Calculated properties

tetragonal AgCd2AlTe4 (I-42m); HSE06 hybrid DFT; volume: 33.1 Å³/atom
trigonal CaMn2Sb2 (P-3m1); GGA-PBEsol (remark: not the ground state); volume: 22.9 Å³/atom
monoclinic C2I4O2Pt2 (C2/c), -1.6% biaxial strain parallel to (010); r2SCAN+D3(BJ); volume: 28.5 Å³/atom
bcc Ar (Im-3m); HSE06+D3 (remark: doubtful: two programs disagree under rVV10); volume: 42.8 Å³/atom
AgAlS2 (Pna21), +1.5% uniaxial strain along [001]; HSE06 hybrid DFT; volume: 21.6 Å³/atom; vs observed: unstrained AgAlS2 (P3m1): volume 18.14 Å³/atom (diffraction)
rhombohedral Ba2SrRu3O9 (R-3m), at a pressure of 1.5 GPa; CHGNet 0.3.0 (machine-learned potential); volume: 13.8 Å³/atom
orthorhombic KCO2H (Cmcm), +1% biaxial strain parallel to (100); GGA-PBEsol; volume: 13.8 Å³/atom
trigonal Co6NiTa2V2 (P3m1); MACE-MPA-0 (machine-learned potential); volume: 12.7 Å³/atom
Ni2CuAl4 (R-3m); EAM (force field); volume: 16.8 Å³/atom
hexagonal MgCdZnSe3 (P6_3mc), at a pressure of 6 GPa; PBEsol+U; volume: 23.2 Å³/atom
tetragonal Mn3Fe7Ni2Pd2 (P4mm); GGA-PBEsol (remark: doubtful: the cells may be in different spin or electronic states, so their differences needn't come from the stated change); volume: 11.3 Å³/atom
tetragonal ZrSnS4 (P-4m2), [001] axis strained uniaxially by -2%; r2SCAN meta-GGA; volume: 23.6 Å³/atom
trigonal Zn3Hg3S4Te2 (P3m1); MACE-MPA-0 (machine-learned potential); volume: 26.5 Å³/atom
Nb11Ta (Cmmm), at 6 GPa; r2SCAN meta-GGA; volume: 17.5 Å³/atom
monoclinic C10H4Br2N4S4 (P2_1/c), at a pressure of 1 GPa; r2SCAN+D4; volume: 14.1 Å³/atom; vs observed: C10H4Br2N4S4 (P21/c) at ambient pressure: volume 15.41 Å³/atom (296 K, diffraction)
tetragonal YSc2AlC (P4/mmm); vdW-DF2; volume: 20.9 Å³/atom
trigonal BiAs2Te3 (P-3m1); rev-vdW-DF2; volume: 29.2 Å³/atom
rhombohedral Pt4ZnO8 (R-3m); CHGNet 0.3.0 (machine-learned potential); volume: 13.0 Å³/atom
Cs2TlAlCl6 (Fm-3m), +0.75% biaxial strain in the (111) plane; GGA-PBEsol; volume: 30.3 Å³/atom
monoclinic ordered Hf0.5Ti0.5GeO4 (C2/m); r2SCAN meta-GGA; volume: 10.4 Å³/atom
triclinic Fe3As2O8 (P-1); r2SCAN meta-GGA; volume: 12.5 Å³/atom
Nb2GaC MAX phase; HISS+SOC; volume: 14.2 Å³/atom
NiPt3Te4 (Fmmm); DFT-LDA; volume: 24.9 Å³/atom
hcp Al, [0001] axis strained uniaxially by -0.8%; GGA-PBEsol (remark: doubtful: the k-mesh, or the interpolation on it, may be too coarse); volume: 16.2 Å³/atom; vs observed: unstrained Al (Fm-3m): volume 16.60 Å³/atom (diffraction)